1. CsBaGa₂Sn₂ in P6₃/mmc: DFT-r2SCAN ΔH_f -0.48 eV/atom
2. zirconium silicate in I4₁/amd: diffusion Monte Carlo on cohesion (with LDA's fixed nodes) atomisation energy per atom calculated with diffusion QMC 7.04 eV/atom
3. NaScS₂ in R-3m: DFT-HSE06 theoretical bandgap energy 2.70 eV
4. GdFeO3-type barium zirconium sulfide: r²SCAN+rVV10 net magnetic moment μ 0.00 Bohr magnetons per atom
5. CuMn₂F₆ in C2/m: DFT-r2SCAN lowest energy among non-FM spin configurations, referenced to FM 10 meV per magnetic atom
6. HgCd₂F₆ in P-3m1: DFT-HSE06 net magnetic moment μ 0.00 Bohr magnetons per atom
7. LaCO in C2/m: vdW-DF3-opt2 net magnetic moment μ 0.00 Bohr magnetons per atom
8. potassium pyrosulfate in Imm2: DFT-HSE06 theoretical minimum direct band gap 7.07 eV
9. SnReF₈ in P4/mmm: DFT-HSE06 theoretical bandgap energy 2.78 eV
10. Mg₂TaO₃(BO₃) in Cmcm: DD-r²SCANH with spin-orbit coupling lowest direct band-to-band transition energy minus band gap in DD-r2SCANH 0.00 eV
11. (HClO)₂(Cl₂) in P2₁/c: PBE+D3 ΔH_f -0.38 eV/atom
12. Na₃Ni₂O₅ in C2/m: DFT-r2SCAN net magnetic moment μ 0.13 Bohr magnetons per atom
13. InCrSe₂ in Fd-3m: DFT-r2SCAN net magnetic moment μ 0.00 Bohr magnetons per atom
14. rubidium pentafluoroaluminate in P4/mmm: DFT-r2SCAN ρ 3.37 g/cm3, energy above the lowest-energy combination of other phases -13 meV per atom, crystal binding energy relative to isolated atoms 4.70 eV/atom
15. RbVCl3 in P63/mmc: HSE06+D3 theoretical minimum direct band gap 4.43 eV, ρ 3.29 g/cm3
16. Li3PS4 in P-43m: a learned potential, harmonic, on a structure that the potential relaxed and DFT didn't frequency of the softest zone-centre optic mode with a machine-learning interatomic potential (negative when imaginary) 89 cm⁻¹, maximum phonon frequency at Γ from a machine-learned interatomic potential (no NAC) 596 cm⁻¹, minimum phonon frequency over cell-doubling q-points with a machine-learned interatomic potential (negative values denote imaginary frequencies) 29 cm⁻¹, frequency of the most unstable phonon mode with a machine-learned interatomic potential (negative, or 0 if all modes are stable) 0 cm⁻¹, highest phonon frequency from a machine-learned interatomic potential 611 cm⁻¹, average phonon frequency from a machine-learning interatomic potential 289 cm⁻¹
17. LaLu₃O₆ in P2₁/m: DFT-r2SCAN V/N 13.9 Å³ per atom
18. CsCrBr2Cl in P4/mbm: r²SCAN+U+rVV10 net magnetic moment μ 0.00 Bohr magnetons per atom
19. rubidium tetrafluoroberyllate in Pnma: DFT-HSE06 theoretical bandgap energy 9.34 eV
20. CaReN₃ in C2/c: r²SCAN, on the structure from r²SCAN optical relative permittivity at the r²SCAN level 5.87
21. UO₂(OH)₂·H₂O in Ima2: DFT-HSE06 theoretical minimum direct band gap 4.00 eV
22. Ta₄CoOs₃ in Im-3m: DFT-r2SCAN highest magnetic moment on any atom 1.78 μ_B, saturation magnetization 0.00 T, Fermi-level spin polarization magnitude 0.0 %, lowest energy among non-FM spin configurations, referenced to FM -11 meV per magnetic atom
23. Co₃Hf₂F₁₅ in P2/m: r²SCAN+U highest magnetic moment on any atom 3.06 μ_B, saturation magnetization 0.00 T, lowest energy among non-FM spin configurations, referenced to FM -51 meV per magnetic atom
24. TlAlTi₂O₆ in C2/m: r²SCAN+rVV10 net magnetic moment μ 0.00 Bohr magnetons per atom
25. YRhIr in Imma: DFT-r2SCAN ΔH_f -0.83 eV/atom
26. Pb₂ZnF₆ in Aea2: DFT-HSE06 ΔH_f -2.42 eV/atom
27. Y2NCl3 in Ibam: r²SCAN+rVV10 V/N 21.3 Å³ per atom [measured: Y2NCl3 (C2/m): volume 21.86 Å³/atom (diffraction)]
28. CsTlO2 in P63/mmc: DFT-r2SCAN high-frequency dielectric constant ε_∞ (r2SCAN) 5.12
29. Be(BF₄)F in P-62c: DFT-r2SCAN net magnetic moment μ 0.00 Bohr magnetons per atom
30. LiAlVO₃ in C2: DFT-r2SCAN net magnetic moment μ 0.00 Bohr magnetons per atom
31. Bi2FeO2F4 in Cmce: r²SCAN+U net magnetic moment μ 0.00 Bohr magnetons per atom
32. Rb₂CoFeO₄ in Pc, element: Co: PBEsol+U+V average Hubbard interaction ⟨U⟩ by the linear-response (LR) method 7.21 eV, average metal–ligand intersite Hubbard V from linear response 1.71 eV, fraction of d character at the top of the valence band in PBEsol+U+V 20 %